DFT results

According to GGA-PBEsol, La5Sn4 (C2/m) has an average volume per atom of 31.5 Å^3/atom. Experimentally, La5Sn4 (Pnma) has a volume of 32.83 Å³/atom (diffraction).